cubic double perovskite Sr2ZnWO6: theory against experiment

### Volume
| source | value | notes |
|---|---|---|
| r²SCAN | 12.62 Å³/atom | calculated |
| PET-OMAD-S+D3(BJ) (machine-learned potential) | 12.2 Å³/atom | calculated |
| PET-OMat-S+D3(BJ) (machine-learned potential) | 12.86 Å³/atom | calculated |
| r2SCAN+rVV10 | 12.48 Å³/atom | calculated |
| GGA-PBE | 13 Å³/atom | calculated |
| AM05 | 12.57 Å³/atom | calculated |
| DFT-LDA | 12.14 Å³/atom | calculated |
| GGA-PBEsol | 12.46 Å³/atom | calculated |
| PET-OMat-S (machine-learned potential) | 13.12 Å³/atom | calculated |
| MACE-MPA-0 (machine-learned potential) | 13.1 Å³/atom | calculated |
| rev-vdW-DF2 | 12.74 Å³/atom | calculated |
| measured | 12.59 Å³/atom | diffraction |

### Lattice constant a
| source | value | notes |
|---|---|---|
| r²SCAN | 7.963 Å | calculated |
| GGA-PBE | 8.042 Å | calculated |
| GGA-PBEsol | 7.937 Å | calculated |
| measured | 7.956 Å | diffraction |